Q: What does WC give for Ge substituting for Si (next to 1 Mo, 5 Si and 4 W) in WMoSi4 (space group Cmme) (12.5% Ge)?
A: The D(E) averaged from about 0.4 eV below to about 0.4 eV above EF is 0.138 states/eV per atom.

Q: What does SevenNet-0 (machine-learned potential) give for Hf₂TiSnS₈ (space group Pm) (remark: doubtful: it includes the strain energy of another functional's geometry)?
A: The ΔHf is -1.18 eV per atom.

Task: estimate the DFT (PBE) result for a Nᵢ⁰ center in Pd (space group Fm3̄m) (27-atom host supercell, chemical potentials taken from the elemental phases).
Answer: defect formation energy 1.47 eV

Task: estimate the optB88-vdW result for In₂Ga₄AlSb₇ (space group R3m).
Answer: ΔHf -0.14 eV per atom

Q: What does PBE+D3(BJ) give for the (112̄0) MgCdSSe surface (space group P3m1) (film 16.7 angstroms in thickness)?
A: The VBM depth below vacuum is 6.18 eV.

Task: estimate the DFT (PBEsol) result for the (001) beta-InGaO₃ surface (film 5.9 angstroms in thickness).
Answer: average nearest-neighbor distance 1.889 angstrom, separation of the film's two opposite outermost atomic planes 4.900 angstrom and separation of the closest pair of atoms 1.809 angstrom

Task: estimate the DFT (PBE) result for the (110) Ti₂PtZn surface (space group P4mm) (film 6.8 angstroms in thickness).
Answer: D(E) averaged from about 0.2 eV below to about 0.2 eV above EF 1.108 states/eV per atom

Task: estimate the DFT (r2SCAN) result for Zr₂Pt₂SiGe₃ (space group Pm) (remark: doubtful: it includes the strain energy of another functional's geometry).
Answer: energy of mixing ΔE_mix (reference states: ZrPtSi₂ and ZrPtGe₂, both in space group Pmn21) 11.43 meV atom⁻¹

Q: What does RPBE give for Au₅CuSn₆ (space group P3̄m1) (remark: doubtful)?
A: The D(E) averaged from about 0.4 eV below to about 0.4 eV above EF is 0.318 states/eV per atom.

Q: What does r2SCAN+D3(BJ) give for GaAl₅PAs₅ (space group Pm)?
A: The calculated energy band gap is 1.70 eV.

Task: estimate the DFT (r2SCAN) result for a Ge_Si⁰ center (site 1 of 3) in Ge₅Si₃ (space group P3m1) (32-atom cell, Ge-rich growth conditions) (remark: doubtful: it includes the strain energy of another functional's geometry).
Answer: defect formation energy 0.03 eV

Q: What does DFT (PBE) give for the (010) LaCu₂InO₄ surface (space group C2/m) (film 5.5 angstroms in thickness)?
A: The E_vac − E_CBM is 2.96 eV.

Task: estimate the DFT (PBEsol) result for the (112̄0) Si₂GeSn surface (space group R3m) (film thickness: 8.2 Å, termination: H) (remark: doubtful: it includes the strain energy of another functional's geometry).
Answer: surface energy γ relative to the bulk crystal and gas-phase H₂ 0.151 J/m^2

Task: estimate the PBE+D3(BJ) result for a neutral Al vacancy (site 1 of 2) in GaAl4As5 (space group Imm2) (30-atom cell, from the pure elements) (remark: doubtful: it includes the strain energy of another functional's geometry).
Answer: defect formation energy 4.09 eV

Task: estimate the DFT (PBE) result for the (110) surface of CoRh (space group P4/mmm) (3.8 Å film) (remark: doubtful).
Answer: net magnetization 0.96 μB/atom

Task: estimate the DFT (PBE) result for a Pb_Cu center in 3R-CuInO₂ (substituted fraction x = 1/7).
Answer: ΔE_sub 0.57 eV

Task: estimate the optB86b-vdW result for a two-dimensional (2D) nanosheet of 2H-WTe₂ (layer number N = 1).
Answer: VBM depth below vacuum 4.86 eV

Task: estimate the r2SCAN+rVV10 result for a Mo_Te⁰ center in hexagonal MoTe₂ (24-atom supercell at +1% (0001) epitaxial strain).
Answer: calculated widest DOS gap near the Fermi level EF 0.306 eV and calculated HOMO-LUMO energy gap ΔEHL 0.000 eV
When undoped MoTe2 (2H, P63/mmc) is measured, the band gap is 1.0 eV (bulk, indirect).

Q: What does DFT (PBE) give for YSi2 (space group P6/mmm)?
A: The D(E) averaged from about 0.2 eV below to about 0.2 eV above EF is 0.617 states/eV per atom.

Q: What does DFT (PBE) give for a P_O center (site 7 of 8) in SnSiO₄ (space group P2₁) (substituted fraction x = 1/16)?
A: The net spin magnetic moment per cell is 1 μ_B and the maximum local spin moment is 0.373 μ_B.

Task: estimate the DFT (PBE) result for the (100) surface of Pb2Si3C5 (space group C2) (15.0 Å film).
Answer: VBM depth below vacuum 4.03 eV

Q: What does PBEsol+D3(BJ) give for a Teᵢ⁰ center in NaAgTe (space group P4/nmm) (24-atom host supercell, chemical potentials taken from the elemental phases) (remark: doubtful: it includes the strain energy of another functional's geometry)?
A: The defect formation energy is 0.77 eV.

Task: estimate the PW91 result for the (010) surface of ScAlN2 (space group C2/m) (4.5 Å film).
Answer: VBM depth below vacuum 3.82 eV

Task: estimate the DFT (PBEsol) result for Sr₂TiNbO₆ (space group Fm3̄m).
Answer: D(E) averaged from about 0.4 eV below to about 0.4 eV above EF 0.201 states/eV per atom

Task: estimate the DFT (r2SCAN) result for a neutral Ni vacancy in TiNi2Al (space group Fm-3m) (32-atom cell).
Answer: D(E) averaged from about 0.4 eV below to about 0.4 eV above EF 0.760 states/eV per atom

Q: What does HSE06@PBE give for GaAlO3 (space group R-3)?
A: The calculated energy band gap is 5.47 eV.
Experimentally, GaAlO3 (alloy, R-3c) has a band gap of 6.45 eV (film, XPS energy-loss onset).

Task: estimate the PET-MAD-S 1.6 (machine-learned potential) result for wurtzite GaAs (space group P63mc).
Answer: volume 22.8 A^3/atom
As measured, GaAs (F-43m) has a volume of 22.59 Å³/atom (diffraction).

Task: estimate the DFT-LDA result for Fe₆Sn₂GeSi₃ (space group P6̄m2).
Answer: net magnetization 0.53 μB/atom

Q: What does DFT (PBE) give for a Hf_Zr⁰ center in Hf₃ZrO₈ (space group I4̄2m) (48-atom supercell)?
A: The calculated widest DOS gap near the Fermi level EF is 4.489 eV and the calculated HOMO-LUMO energy gap ΔEHL is 4.489 eV.

Q: What does DFT (PBE) give for the (110) TaReS₂Te₂ surface (space group Imm2) (film 5.1 angstroms in thickness)?
A: The D(E) averaged from about 0.2 eV below to about 0.2 eV above EF is 0.722 states/eV per atom.

Task: estimate the DFT-LDA result for the (112̄0) SiGe surface (space group P3m1) (film thickness: 4.0 Å, termination: H).
Answer: E_vac − E_CBM 3.12 eV

Q: What does DFT (r2SCAN) give for the (101̄0) HfRe₂ surface (space group P6₃/mmc) (film 4.5 angstroms in thickness)?
A: The D(E) averaged from about 0.2 eV below to about 0.2 eV above EF is 1.365 states/eV per atom.